Cl₂CoH₄O₂ (space group No. 12) was studied in DFT (PBE), where its magnetic moment equals 0.3 μB per atom. As measured, Cl2CoH4O2 (C2/m) has a saturation moment per atom of 0.3333 μB (in a saturating field, 4 K, magnetization).
A 2D form of NbPdSe₆Ta (in-plane strain: +4.8%, biaxial) was studied in DFT-LDA, where its mean distance to the nearest neighbour equals 2.526 Å, its height between the outermost atoms equals 3.716 Å, its shortest distance from Pd to its first shell of neighbours equals 2.440 Å and its longest distance from Pd to its first shell of neighbours equals 2.469 Å.
Within DFT-LDA, A-type yttrium(III) oxide ((101̄0) in-plane biaxial strain of -1%) is found to have a volume of 13 Å³ per atom. Experimentally, unstrained Y2O3 (Ia-3) has a volume of 15.07 Å³/atom (298 K, diffraction).
Within r2SCAN meta-GGA, Ge₃IrLa (space group No. 107) is found to have a density of states within about 0.2 eV of the Fermi level of 0.287 states/eV per atom.
Within DFT (PBEsol), N₇Nb₄Ta₃ (space group No. 12) is found to have a calculated band gap of 0.0 eV.
Within HSE06 hybrid DFT, a sheet of ZrSnS4 is found to have an electron affinity of 6.0 eV.
BaMoS₄ (space group No. 88) was studied in DFT (PBEsol) (remark: doubtful: the result may have an error that comes from the set-up or the analysis), where its electron effective mass equals 1.45 electron masses.
WMn2Al (space group Fm-3m) was studied in DFT (PBE), where its density equals 10.40 g/cm³, its mean distance to the nearest neighbour equals 2.552 Å, its lattice constant a equals 5.894 Å and its mean distance from the W site to its 8 nearest neighbours equals 2.552 Å.
AuCs₂I₆Sc (space group No. 123) (lattice fixed to that of Cs₂AuAlI₆) was studied in DFT (PBE), where its calculated band gap equals 0.0 eV.
ordered GaSb₀.₇₅P₀.₂₅ (space group No. 215) (lattice fixed to that of In₄Sb₃P) was studied in DFT (PBE) (remark: without LO-TO splitting), where its highest zone-center phonon equals 205 cm⁻¹.
Within DFT (PBEsol), EuN₂Sn (space group No. 156) is found to have a volume of 18 Å³ per atom.
Within DFT-LDA, MnRu₄ (space group No. 166) (under an applied pressure of 4.5 GPa) is found to have a density of states within about 0.2 eV of the Fermi level of 1.245 states/eV per atom and a largest spin moment on one atom of 0.001 μB.
CsLuTi2O6 (space group Amm2) (at 6 GPa) was studied in HSE06 hybrid DFT, where its calculated band gap equals 3.7 eV.
Within PET-OMat-S (machine-learned potential), dicobalt phosphide (Co₂P) (space group No. 225) is found to have a formation energy of -0.6 eV per atom. When Co2P (Pnma) is measured, the formation enthalpy is -45 kcal/mol (298 K).
Within DFT-LDA, CdSnGe2O7 (space group C2) (-0.8% biaxial strain in the (001) plane) is found to have an electron effective mass of 0.24 electron masses.
Within EAM (force field), NiZr₂ (space group No. 140) ((001) in-plane biaxial strain of +1.2%) is found to have a volume of 18 Å³ per atom. Measurements on unstrained NiZr2 (I4/mcm) find a volume of 18.47 Å³/atom (diffraction).
Within r2SCAN meta-GGA, WC-type molybdenum mononitride ((0001) in-plane biaxial strain of -3%) is found to have a density of states within about 0.2 eV of the Fermi level of 0.497 states/eV per atom and a mean Fermi velocity of 6.989 10⁵ m/s.
A 2D form of germanium disulphide (GeS₂) was studied in PBE+SOC, where its ionization energy equals 5.6 eV.
MgN₂Zr (space group No. 166) was studied in PET-OMat-S+D3(BJ) (machine-learned potential), where its elastic constant C44 equals 99.01 GPa, its Poisson's ratio (Hill average) equals 0.214, its longitudinal speed of sound in a polycrystal equals 8.258 km/s, its transverse speed of sound in a polycrystal equals 4.979 km/s and its elastic Debye temperature equals 730.8 K.
B2 potassium iodide was studied in HSEsol, where its calculated band gap equals 4.1 eV. As measured, KI (Fm-3m) has a band gap of 6.17 eV.
HfPtS4 (space group P2/m) was studied in MACE-MPA-0+D3(BJ) (machine-learned potential), where its volume equals 20 Å³ per atom.
Within DFT (PBE), C₂K₂Pd (space group No. 164) ((101̄0) in-plane biaxial strain of -0.75%) is found to have an energy relative to the unstrained cell of 1.308 meV/atom and a mean in-plane stress, positive in tension of -1.108 GPa.
La2WO6 (space group P212121) (+2% uniaxial strain along [010], other dimensions held) was studied in r2SCAN meta-GGA, where its mean distance to the nearest neighbour equals 2.037 Å, its shortest distance from La to its first shell of neighbours equals 2.369 Å and its longest distance from La to its first shell of neighbours equals 2.707 Å.
BaSr2Sn3O9 (space group Cmmm) was studied in DFT (PBE), where its volume equals 14 Å³ per atom.